First-principles data

[r²SCAN] V5Ge3 (No. 193), [1-100] axis strained uniaxially by -2% (remark: doubtful): lattice constant a = 7.170 Å, lattice constant c = 4.953 Å, density = 7.018 g/cm³, mean distance to the nearest neighbour = 2.465 Å, shortest distance from Ge to its first shell of neighbours = 2.446 Å, longest distance from Ge to its first shell of neighbours = 2.974 Å [expt.: unstrained V5Ge3 (D8_8 type, P63/mcm): a = 7.273, c = 4.958 Å (hot-pressed specimen with 40 at-% Ge, X-ray diffraction)]
[r²SCAN] MnCu4Hg5 (No. 123), biaxially strained by -1.2% in the (001) plane: lattice constant a = 3.102 Å, lattice constant c = 17.22 Å, density = 13.15 g/cm³, mean distance to the nearest neighbour = 2.776 Å, shortest distance from Hg to its first shell of neighbours = 2.760 Å, longest distance from Hg to its first shell of neighbours = 3.743 Å
[r²SCAN] γ-brass Au9In4: lattice constant a = 9.942 Å, density = 15.08 g/cm³, mean distance to the nearest neighbour = 2.819 Å, shortest distance from In to its first shell of neighbours = 2.810 Å, longest distance from In to its first shell of neighbours = 3.199 Å [expt.: a = 9.82 Å (γ' (γ-brass type), idealised formula of phase with homogeneity range), density 15.6 g/cm³ (Al4Cu9 type)]
[r²SCAN] InAuAs2 (No. 12), biaxially strained by -1.6% in the (001) plane: lattice constant a = 11.39 Å, lattice constant b = 3.627 Å, lattice constant c = 4.474 Å, density = 8.661 g/cm³, mean distance to the nearest neighbour = 2.580 Å, shortest distance from As to its first shell of neighbours = 2.460 Å
[HSE06+D3] GaSF (No. 156), pressure: 0.5 GPa: lattice constant a = 3.635 Å, lattice constant c = 5.036 Å, density = 3.480 g/cm³, mean distance to the nearest neighbour = 1.935 Å, change in volume = -1.677 %
[r²SCAN] CsVCl3 (P63/mmc) (remark: doubtful: the run may have ended in a false, metastable or unconverged electronic or spin state): lattice constant a = 7.339 Å, lattice constant c = 5.770 Å, density = 3.581 g/cm³, mean distance to the nearest neighbour = 2.700 Å, shortest distance from Cl to its first shell of neighbours = 2.461 Å, longest distance from Cl to its first shell of neighbours = 2.461 Å [expt.: a = 7.187, c = 5.989 Å (diffraction)]
[r²SCAN] Hf4Zr2FeAs2 (No. 38), [010] axis strained uniaxially by -2%: lattice constant a = 3.528 Å, lattice constant b = 12.69 Å, lattice constant c = 7.533 Å, density = 10.86 g/cm³, mean distance to the nearest neighbour = 2.710 Å, shortest distance from Zr to its first shell of neighbours = 2.556 Å
[rVV10] C4H12P10S8 (P-1), at 2 GPa: lattice constant a = 5.884 Å, lattice constant b = 8.392 Å, lattice constant c = 10.91 Å, density = 2.062 g/cm³, mean distance to the nearest neighbour = 1.623 Å, shortest distance from P to its first shell of neighbours = 1.410 Å
[PBEsol] Fe13Ge3 (No. 221), [111] axis strained uniaxially by -1.5%: lattice constant a = 5.610 Å, density = 8.880 g/cm³, mean distance to the nearest neighbour = 2.394 Å, shortest distance from Fe to its first shell of neighbours = 2.376 Å, longest distance from Fe to its first shell of neighbours = 2.461 Å, mean transverse strain = 0.292 % [expt.: unstrained Fe13Ge3 (Pm-3m): a = 5.763 Å]
[r²SCAN] Hf3Mo2C2N3 (No. 160), pressure: 5 GPa: lattice constant a = 3.212 Å, lattice constant c = 37.77 Å, density = 11.71 g/cm³, mean distance to the nearest neighbour = 2.186 Å
[r²SCAN] Sr2MnGa2O6 (No. 166), pressure: 5 GPa: lattice constant a = 5.672 Å, lattice constant c = 15.93 Å, density = 5.228 g/cm³, mean distance to the nearest neighbour = 1.986 Å, mean distance from the Sr site to its 9 nearest neighbours = 2.843 Å
[PBEsol] Co2PtPd (No. 123), without spin polarization: lattice constant a = 2.639 Å, lattice constant c = 14.27 Å, density = 14.01 g/cm³, mean distance to the nearest neighbour = 2.577 Å